First-principles data

Y₂AgCu (No. 123) was studied in PET-MAD-S 1.6 (machine-learned potential), where its elastic constant C44 equals 33.43 GPa, its ν_H equals 0.300, its longitudinal wave velocity of the polycrystalline aggregate equals 4.140 km s⁻¹, its transverse sound velocity v_t of the polycrystalline aggregate equals 2.214 km s⁻¹ and its θ_D from the mean sound velocity equals 261.0 K.

strontium hafnate (No. 63) was studied in MACE-MPA-0 (machine-learned potential), where its V/N equals 13.7 Å^3/atom.

Within HSE, AgIn₂BiI₆ (No. 146) (remark: without LO-TO splitting) is found to have a highest phonon wavenumber at q = 0 (without LO–TO splitting) of 117 cm-1.

Within N12, HfPdGa₂ (No. 123) is found to have a V/N of 16.2 Å^3/atom.

Within GGA-PBEsol, LaLu₃Co₄Si₄ (No. 107) is found to have a V/N of 16.7 Å^3/atom.

Within rev-vdW-DF2, Sc₆Ga₂O (No. 225) is found to have a formation energy from the elements of -1.04 eV atom⁻¹.

Experiment gives MnGa2Se4 (I-4) a band gap of 2.67 eV (defective chalcopyrite, single crystal, 0 K, temperature-dependent optical absorption). Within PBEsol+SOC, defect chalcopyrite manganese gallium selenide is found to have a calculated electronic band gap of 0.86 eV.

AgZnSn (P63mc) was studied in r²SCAN, where its electronic density of states near the Fermi level (within about 0.2 eV) equals 0.482 states/eV per atom, its free-carrier plasma energy averaged over all directions equals 5.736 eV, its intraband plasma energy for polarisation parallel to the basal plane equals 6.255 eV, its ω_p ∥ c equals 4.524 eV, its directionally averaged resistivity–mean free path product equals 12.45 10⁻¹⁶ Ω m² and its in-plane ρλ product equals 11.36 10⁻¹⁶ Ω m².

SrMg₂Pt (No. 160) was studied in GGA-PBEsol, where its bulk modulus B equals 41 GPa.

Within r²SCAN, Hg₂Sn₂As₃Sb (No. 5) is found to have a G_H of 23.44 GPa, an E_VRH of 61.06 GPa, a ν_H of 0.302, a longitudinal wave velocity of the polycrystalline aggregate of 3.486 km s⁻¹, a transverse sound velocity v_t of the polycrystalline aggregate of 1.856 km s⁻¹ and a θ_D from the mean sound velocity of 198.6 K.

BaCa (No. 194) was studied in r²SCAN, where its intrinsic resistivity at 300 K equals 61.9 μΩ-cm.

Within r²SCAN, MnAlSn (No. 107) (remark: without LO-TO splitting) is found to have a highest phonon wavenumber at q = 0 (without LO–TO splitting) of 375 cm-1.